## CaSiTeO6 (P312)
Boltzmann equation in the hybrid HSE06 results
share of the lattice thermal conductivity that is tunnelling between modes at 300 K by the Boltzmann equation in HSE06: 1.15 %
ratio of the best direction's lattice thermal conductivity to the worst's at 300 K by the Boltzmann equation in HSE06: 2.98
lattice thermal conductivity in HSE06 at 300 K in the worst direction: 5.96 W/(m K)
mean width of the phonons, as a share of their frequency, at 300 K by the Boltzmann equation in HSE06: 0.86 %
mean lattice thermal conductivity at 300 K by the Boltzmann equation in HSE06: 13.83 W/(m K)

## orthorhombic Y4CuTe3 (No. 65)
Boltzmann equation in the hybrid HSE06 results
share of the lattice thermal conductivity that is tunnelling between modes at 300 K by the Boltzmann equation in HSE06: 4.75 %
mean width of the phonons, as a share of their frequency, at 300 K by the Boltzmann equation in HSE06: 1.18 %

## orthorhombic CaV4O10 (No. 25)
Boltzmann equation in the hybrid HSE06 results
share of the lattice thermal conductivity that is tunnelling between modes at 300 K by the Boltzmann equation in HSE06: 9.70 %
mean width of the phonons, as a share of their frequency, at 300 K by the Boltzmann equation in HSE06: 2.50 %

## monoclinic NiSiO3 (nickel metasilicate) (No. 15)
Boltzmann equation in the hybrid HSE06 results
share of the lattice thermal conductivity that is tunnelling between modes at 300 K by the Boltzmann equation in HSE06: 10.33 %
mean width of the phonons, as a share of their frequency, in HSE06 at 300 K: 2.0 %

## clinopyroxene CaNiGe2O6
Boltzmann equation in the hybrid HSE06 results
share of the lattice thermal conductivity that is tunnelling between modes at 300 K by the Boltzmann equation in HSE06: 10.59 %
mean width of the phonons, as a share of their frequency, at 300 K by the Boltzmann equation in HSE06: 2.03 %

## tetragonal BaCu2O2 (No. 141)
Boltzmann equation in the hybrid HSE06 results
share of the lattice thermal conductivity that is tunnelling between modes at 300 K by the Boltzmann equation in HSE06: 12.91 %
ratio of the best direction's lattice thermal conductivity to the worst's at 300 K by the Boltzmann equation in HSE06: 1.55
lattice thermal conductivity in its worst direction at 300 K by the Boltzmann equation in HSE06: 1.84 W/(m K)
mean width of the phonons, as a share of their frequency, in HSE06 at 300 K: 4.7 %
mean lattice thermal conductivity at 300 K by the Boltzmann equation in HSE06: 2.51 W/(m K)

## Mg3In2S6 (R3)
Boltzmann equation in the hybrid HSE06 results
share of the lattice thermal conductivity that is tunnelling between modes at 300 K by the Boltzmann equation in HSE06: 2.56 %
ratio of the best direction's lattice thermal conductivity to the worst's at 300 K by the Boltzmann equation in HSE06: 1.17
lattice thermal conductivity in its worst direction at 300 K by the Boltzmann equation in HSE06: 4.50 W/(m K)
mean width of the phonons, as a share of their frequency, at 300 K by the Boltzmann equation in HSE06: 1.36 %
mean lattice thermal conductivity in HSE06 at 300 K: 4.75 W/(m K)

## orthorhombic Ti3O3N2 (No. 63)
Boltzmann equation in the hybrid HSE06 results
share of the lattice thermal conductivity that is tunnelling between modes at 300 K by the Boltzmann equation in HSE06: 6.38 %
ratio of the best direction's lattice thermal conductivity to the worst's at 300 K by the Boltzmann equation in HSE06: 1.22
lattice thermal conductivity in its worst direction at 300 K by the Boltzmann equation in HSE06: 9.10 W/(m K)
mean width of the phonons, as a share of their frequency, at 300 K by the Boltzmann equation in HSE06: 2.78 %
mean lattice thermal conductivity at 300 K by the Boltzmann equation in HSE06: 10.34 W/(m K)
mean lattice thermal conductivity in HSE06 at 300 K in grains of 20 nm: 4.01 W/(m K)

## monoclinic Li3TaO4 (lithium orthotantalate) (No. 13)
Boltzmann equation in the hybrid HSE06 results
share of the lattice thermal conductivity that is tunnelling between modes at 300 K by the Boltzmann equation in HSE06: 30.35 %
ratio of the best direction's lattice thermal conductivity to the worst's at 300 K by the Boltzmann equation in HSE06: 1.51
lattice thermal conductivity in its worst direction at 300 K by the Boltzmann equation in HSE06: 2.04 W/(m K)
mean width of the phonons, as a share of their frequency, at 300 K by the Boltzmann equation in HSE06: 5.82 %
mean lattice thermal conductivity in HSE06 at 300 K: 2.49 W/(m K)

## monoclinic Mg2Te3O8 (No. 15)
Boltzmann equation in the hybrid HSE06 results
share of the lattice thermal conductivity that is tunnelling between modes at 300 K by the Boltzmann equation in HSE06: 15.54 %
ratio of the best direction's lattice thermal conductivity to the worst's at 300 K by the Boltzmann equation in HSE06: 1.46
lattice thermal conductivity in its worst direction at 300 K by the Boltzmann equation in HSE06: 2.32 W/(m K)
mean width of the phonons, as a share of their frequency, at 300 K by the Boltzmann equation in HSE06: 2.69 %
mean lattice thermal conductivity at 300 K by the Boltzmann equation in HSE06: 2.75 W/(m K)
mean lattice thermal conductivity in HSE06 at 300 K in grains of 20 nm: 1.54 W/(m K)

## Rh2O3(II)-type indium oxide
Boltzmann equation in the hybrid HSE06 results
share of the lattice thermal conductivity that is tunnelling between modes at 300 K by the Boltzmann equation in HSE06: 4.00 %
ratio of the best direction's lattice thermal conductivity to the worst's at 300 K by the Boltzmann equation in HSE06: 1.01
lattice thermal conductivity in its worst direction at 300 K by the Boltzmann equation in HSE06: 10.82 W/(m K)
mean width of the phonons, as a share of their frequency, at 300 K by the Boltzmann equation in HSE06: 2.00 %
mean lattice thermal conductivity in HSE06 at 300 K: 10.9 W/(m K)
measured: In2O3 (Ia-3): thermal conductivity 10 W/(m K) (300 K)

## cubic boron arsenide
Boltzmann equation in the hybrid HSE06 results
share of the lattice thermal conductivity that is tunnelling between modes at 300 K by the Boltzmann equation in HSE06: 0.00 %
ratio of the best direction's lattice thermal conductivity to the worst's at 300 K by the Boltzmann equation in HSE06: 1.00
lattice thermal conductivity in its worst direction at 300 K by the Boltzmann equation in HSE06: 1572.22 W/(m K)
mean width of the phonons, as a share of their frequency, at 300 K by the Boltzmann equation in HSE06: 0.00 %
mean lattice thermal conductivity in HSE06 at 300 K: 1572.20 W/(m K)
measured: thermal conductivity 1200 W/(m K) (300 K)

## hexagonal lanthanum oxysulfide
Boltzmann equation in the hybrid HSE06 results
share of the lattice thermal conductivity that is tunnelling between modes at 300 K by the Boltzmann equation in HSE06: 1.00 %
ratio of the best direction's lattice thermal conductivity to the worst's at 300 K by the Boltzmann equation in HSE06: 1.42
lattice thermal conductivity in its worst direction at 300 K by the Boltzmann equation in HSE06: 7.94 W/(m K)
mean width of the phonons, as a share of their frequency, at 300 K by the Boltzmann equation in HSE06: 1.80 %
mean lattice thermal conductivity in HSE06 at 300 K: 10.2 W/(m K)
measured: thermal conductivity 0.05 W/(cm K) (hexagonal, single crystal)

## CuZn2GaTe4 (I-42m)
Boltzmann equation in the hybrid HSE06 results
share of the lattice thermal conductivity that is tunnelling between modes at 300 K by the Boltzmann equation in HSE06: 1.27 %
ratio of the best direction's lattice thermal conductivity to the worst's at 300 K by the Boltzmann equation in HSE06: 1.04
lattice thermal conductivity in its worst direction at 300 K by the Boltzmann equation in HSE06: 10.51 W/(m K)
mean width of the phonons, as a share of their frequency, at 300 K by the Boltzmann equation in HSE06: 1.07 %
mean lattice thermal conductivity at 300 K by the Boltzmann equation in HSE06: 10.67 W/(m K)
mean lattice thermal conductivity in HSE06 at 300 K in grains of 20 nm: 2.2 W/(m K)

## Ca4YO(BO3)3 (Cm)
Boltzmann equation in the hybrid HSE06 results
share of the lattice thermal conductivity that is tunnelling between modes at 300 K by the Boltzmann equation in HSE06: 33.97 %
ratio of the best direction's lattice thermal conductivity to the worst's at 300 K by the Boltzmann equation in HSE06: 1.32
lattice thermal conductivity in its worst direction at 300 K by the Boltzmann equation in HSE06: 1.61 W/(m K)
mean width of the phonons, as a share of their frequency, at 300 K by the Boltzmann equation in HSE06: 5.74 %
mean lattice thermal conductivity in HSE06 at 300 K: 1.79 W/(m K)
measured: thermal conductivity 3.01 W/(m K) (single crystal, along Z, 293 K, along dielectric axis Z)

## tetragonal ordered Sn0.5Ge0.25Si0.25 (No. 122)
Boltzmann equation in the hybrid HSE06 results
share of the lattice thermal conductivity that is tunnelling between modes at 300 K by the Boltzmann equation in HSE06: 0.37 %
ratio of the best direction's lattice thermal conductivity to the worst's at 300 K by the Boltzmann equation in HSE06: 1.05
lattice thermal conductivity in its worst direction at 300 K by the Boltzmann equation in HSE06: 59.80 W/(m K)
mean width of the phonons, as a share of their frequency, at 300 K by the Boltzmann equation in HSE06: 0.36 %
mean lattice thermal conductivity in HSE06 at 300 K: 61.89 W/(m K)